orthorhombic Sn<sub>2</sub>SiGe<sub>3</sub> in Imm2, (001)-plane biaxial strain: +0.5%; GFN1-xTB (tight binding); cell volume per atom 26.4 Å3/atom
tetragonal AuAg<sub>3</sub>Cl<sub>4</sub> in I4/mmm; GFN1-xTB (tight binding) (remark: doubtful: it relaxed to a cell whose proportions differ from the given one's by over 8%); isotropic shear modulus μ (Hill approximation) 6.98 GPa; E<sub>Hill</sub> 20.23 GPa; C11 93.32 GPa; C12 48.76 GPa; C13 52.95 GPa
VMn2Hf in Fm-3m; r²SCAN (remark: doubtful); near-Fermi-level density of states (DOS, window half-width ≈ 0.2 eV) 0.986 states/eV per atom; average Fermi velocity 3.894 10⁵ m/s; spin polarization near E<sub>F</sub> -41.73 %; isotropic shear modulus μ (Hill approximation) 33.45 GPa; E<sub>Hill</sub> 87.10 GPa; C11 109.2 GPa
cubic CsI (cesium iodide) in Fm-3m; GW (G0W0@PBE); computed lowest direct bandgap 6.154 eV; vs lab value: CsI (B2 (CsCl type), Pm-3m): band gap = 6.4 eV (at zero pressure)
B2 InPd; PET-OMAD-S (machine-learned potential); cell volume per atom 17.1 Å3/atom
trigonal ordered Mg<sub>0.5</sub>Cd<sub>0.5</sub>Se in P3m1, P3m1 ordering, 25% unlike pairs; PET-OMat-S (machine-learned potential); heat of formation -0.94 eV/atom
SnHfS<sub>4</sub>, free-standing 2D crystal, keeping the HfSnSe<sub>4</sub> lattice; PBEsol; valence band maximum below the vacuum level 6.71 eV
titania-II; PBEsol; bulk modulus B 223 GPa; vs lab value: bulk modulus = 206 GPa (quasi-hydrostatic compression in a laser-heated diamond anvil cell)
orthorhombic Sn<sub>2</sub>Zn<sub>3</sub>Cu in Pmm2; PBEsol; first-shell Cu bond distance (max.) 2.902 Å
MoSSe, sheet, +1.5% uniaxial strain in its plane, at right angles to a shortest lattice vector; PBE (remark: doubtful); valence band maximum below the vacuum level 5.96 eV
orthorhombic ordered In<sub>1.5</sub>Al<sub>0.5</sub>NSb in Pmm2, keeping the Ga<sub>3</sub>AlN<sub>2</sub>Sb<sub>2</sub> lattice; PBEsol; average nearest-neighbor distance 2.163 Å; average distance from the In site to its 2 nearest neighbors 2.116 Å
trigonal Be<sub>3</sub>CS in P3m1, (0001)-plane biaxial strain: -3.6%; PET-MAD-S 1.6+D3(BJ) (machine-learned potential) (remark: doubtful: it relaxed to a cell whose proportions differ from the given one's by over 8%); energy relative to the unstrained structure 35.43 meV/atom; ⟨σ<sub>∥</sub>⟩ (tension positive) -14.90 GPa